Calculated properties

[PBEsol+D3(BJ)] GaAlAu [F-43m], (110) surface, 10.6 Å film: calculated band gap = 0.00 eV
[PBEsol] WTa2C3 [P2_1/m], neutral V(W), 24-atom cell: density of states within about 0.4 eV of the Fermi level = 0.294 states/eV per atom
[rVV10] CuSnO2 [P4mm], two-dimensional (2D) nanosheet, 4 layers (remark: doubtful): density of states within about 0.2 eV of the Fermi level = 0.323 states/eV per atom
[PBE] Zr4ZnGeC2 [P-6m2], neutral Zn vacancy, 32-atom cell, from the pure elements: formation energy = 1.51 eV
[r²SCAN] ferroelectric lithium metatantalate [R3c], W(Ta), 1 in 8 (remark: doubtful: it includes the strain energy of another functional's geometry): substitution energy = 4.05 eV
[PBE] SnNbBa2O6 [P4/mmm], neutral V(Ba), 30-atom cell, from the pure elements: formation energy = 2.77 eV
[LDA] FeB-type titanium monosilicide [Pnma], (010) surface, 11.0 Å film: density of states within about 0.2 eV of the Fermi level = 0.583 states/eV per atom
[LAK] Al4CoRhRu2 [P4/mmm] (remark: doubtful: it includes the strain energy of another functional's geometry): formation energy = -0.80 eV/atom
[PBE] Ge3C [P3m1], neutral V(C) (site 1 of 2), 32-atom cell, C-rich: formation energy = -0.62 eV
[LDA] β-gallium mononitride (remark: doubtful: it includes the strain energy of another functional's geometry): formation energy = -0.71 eV/atom; vs experiment: GaN (P63mc): formation enthalpy -160 kJ/mol (298 K, thermochemical tables)
[PBEsol] fcc elemental rhodium, Cd(Rh), 1 in 27: lattice constant a = 3.799 Å, mean distance from the doped site to its 12 nearest neighbours = 2.724 Å, change in volume per atom = 1.302 %
[HSE06@PBE] CdTeMoO6 [P-42_1m]: calculated smallest direct gap = 4.660 eV; vs experiment: band gap 3.59 eV (tetragonal)
[MACE-MPA-0 (machine-learned potential)] Zr2HfN3 [C2/m] (remark: without LO-TO splitting): highest zone-center phonon frequency = 488 cm-1
[LDA] NiCaPI [R3m]: density of states within about 0.2 eV of the Fermi level = 0.892 states/eV per atom, largest spin moment on one atom = 0.000 μB
[LDA] rock-salt CaTe [Fm-3m], (110) surface, 6.7 Å film: ionization energy = 4.09 eV
[WC] MoNbB4 [P6/mmm]: density of states within about 0.4 eV of the Fermi level = 0.382 states/eV per atom
[PET-MAD-S 1.6 (machine-learned potential)] CdCu2Zr [Fm-3m], Au(Cu), 1 in 16: substitution energy = -0.43 eV
[LDA] Mo2W [Fmmm], (001) surface, 6.7 Å film: density of states within about 0.2 eV of the Fermi level = 0.946 states/eV per atom
[PET-OMat-S (machine-learned potential)] GeSi3C3Sn [P3m1]: formation energy = 0.37 eV/atom
[LDA] SiO2, (0001) film, about 7 Å thick: electron affinity = 5.33 eV
[rev-vdW-DF2] SnPb3O4 [Pm], two-dimensional (2D) nanosheet, 1 layer (remark: doubtful): electron affinity = 2.84 eV
[PBE] InBP2 [R3m], (11-20) surface, 7.4 Å film: mean distance to the nearest neighbour = 2.096 Å, distance between the film's outermost nuclei = 6.594 Å, shortest distance between two atoms = 1.925 Å
[PBE] alpha-elemental iron, (111) surface, 6.5 Å film: density of states within about 0.2 eV of the Fermi level = 1.141 states/eV per atom, spin polarisation near the Fermi level = -19.53 %, largest spin moment on one atom = 2.849 μB
[PBEsol] LuTe2 [P4/nmm], neutral V(Lu), 24-atom cell (remark: doubtful): density of states within about 0.4 eV of the Fermi level = 0.367 states/eV per atom